Calculated properties

Calculations on Ge5SiSn2 [Cm] (under biaxial strain of +2% in the (001) plane) with r2SCAN yield a volume per atom of 26 Å³ per atom.
With BEEF-vdW, we obtain for PtSSe [P2/m] (remark: doubtful: it relaxed to a cell whose proportions differ from the given one's by over 8%) a volume per atom of 23 Å³ per atom.
With r2SCAN+rVV10, we obtain for the Pd-Cu compound Pd3Cu2 [R-3m] (pressure: 8 GPa) a volume per atom of 13 Å³ per atom.
Calculations on GeIrSi [Pmn21] with OFR2 yield a volume per atom of 16 Å³ per atom.
With PBEsol, we obtain for WPt2 [Immm] (at 12 GPa) a volume per atom of 14 Å³ per atom.
With r2SCAN, we obtain for Mg2SSe4TeZn4 [C2/m] a volume per atom of 20 Å³ per atom.
Calculations on the Ca-La-In compound CaLaIn4 [Imm2] with HSE06 yield a volume per atom of 28 Å³ per atom.
With PET-OMAD-S (machine-learned potential), we obtain for C4Ge3Pb [Pm] a volume per atom of 15 Å³ per atom.
With HSE06, we obtain for the Y-Ni-Sn compound YNi4Sn [Cmmm] a volume per atom of 15 Å³ per atom.
With PBEsol, we obtain for cesium thallium bromide (Cs4TlBr5) [I4] a volume per atom of 44 Å³ per atom.
With HSE06, we obtain for zinc tin nitride (ZnSnN2) [R-3m] a volume per atom of 11 Å³ per atom.
Calculations on KNaO4Se [I-4] with r2SCAN yield a volume per atom of 20 Å³ per atom.
With r2SCAN, we obtain for magnesium palladium antimonide (Mg2Pd3Sb) [P-3m1] (under biaxial strain of -1.2% in the (0001) plane) a volume per atom of 16 Å³ per atom.
With HSE06, we obtain for CsCl-type RuV (under biaxial strain of +3% in the (110) plane) a volume per atom of 13 Å³ per atom. Measurements on unstrained RuV (Pm-3m) find a volume of 13.37 Å³/atom (diffraction).
Calculations on Al5As2P2Sb [R3m] with vdW-DF3-opt2 yield a volume per atom of 23 Å³ per atom.
With HSE06, we obtain for Cd5S4Se [R3m] (at 2 GPa) a volume per atom of 25 Å³ per atom.
With SevenNet-l3i5+D3(BJ) (machine-learned potential), we obtain for Al2NP [Pmc21] (-1.5% uniaxial strain along [010]) a volume per atom of 14 Å³ per atom.
Calculations on Se2Si [I4/mcm] with HSE06+D3(BJ) yield a volume per atom of 28 Å³ per atom. Experimentally, Se2Si (Ibam) has a volume of 28.28 Å³/atom (diffraction).
With r2SCAN, we obtain for half-Heusler PdSbY (under biaxial strain of -2.4% in the (001) plane) a volume per atom of 23 Å³ per atom.
With PET-OMAD-S (machine-learned potential), we obtain for Hg2S3Te2Zn3 [R3m] a volume per atom of 25 Å³ per atom.
With LDA, we obtain for rubidium manganese chloride (Rb2MnCl4) [I4/mmm] a volume per atom of 26 Å³ per atom. When Rb2MnCl4 (I4/mmm) is measured, the volume is 29.40 Å³/atom (diffraction).
With PBEsol, we obtain for BIn4Sb5 [Imm2] a volume per atom of 31 Å³ per atom.
With HSE06, we obtain for the Hf-Zr-Ag compound HfZrAg [P4/nmm] a volume per atom of 21 Å³ per atom.
Calculations on Ag2GeSe2Te [Imm2] with HSE06 yield a volume per atom of 28 Å³ per atom.